r²SCANh predicts that higher manganese silicide Mn<sub>15</sub>Si<sub>26</sub> has a spin moment of Mn of 2.54 μB. vdW-DF-cx gives titanium silicocarbide [P6<sub>3</sub>/mmc, No. 194] a formation energy of -0.9 eV per atom. LAK predicts that Cr2GeC MAX phase [P63/mmc] has an isotropic shear modulus of 90.5 GPa, an isotropic Young's modulus of 223 GPa, an isotropic Poisson's ratio of 0.230, an elastic constant C11 of 270 GPa, an elastic constant C12 of 93.2 GPa and an elastic constant C13 of 69.6 GPa. When it is measured, the shear modulus is 80 GPa (211 MAX phase), the Young's modulus is 200 GPa (polycrystal) and the Poisson's ratio is 0.29 (211 MAX phase). r²SCANh gives hauerite (manganese disulfide) [Pa-3, No. 205] an isotropic shear modulus of 38.8 GPa, an isotropic Young's modulus of 98.0 GPa, an isotropic Poisson's ratio of 0.261, an elastic constant C11 of 123 GPa, an elastic constant C12 of 41.0 GPa and an elastic constant C13 of 41.0 GPa. B3LYP gives Cs<sub>2</sub>ZnGe<sub>3</sub>Se<sub>8</sub> [P2<sub>1</sub>2<sub>1</sub>2<sub>1</sub>, No. 19] (on the r2SCAN+rVV10 structure) (remark: it relaxed far from the starting structure) a theoretical least direct gap of 2.64 eV. As measured, it has a band gap of 2.31 eV (orthorhombic). BEEF-vdW predicts that GaNb<sub>4</sub>S<sub>8</sub> [F-43m, No. 216] has a volume of 20 Å³ per atom. In the lab, it shows a volume of 19.14 Å³/atom (293 K, diffraction). DFT (PBE) predicts that ferric oxychloride [Pmmn, No. 59] has a formation energy of -1.1 eV per atom. When it is measured, the formation enthalpy is -97.65 kcal/mol (298 K). LAK gives AgBiP<sub>2</sub>Se<sub>6</sub> [R-3, No. 148] (on the r2SCAN+rVV10 structure) a theoretical least direct gap of 1.97 eV. In the lab, AgBiP2Se6 (R-3) shows a smallest direct gap of 1.67 eV (at 20 K, by thermoreflectance, on a thin flake).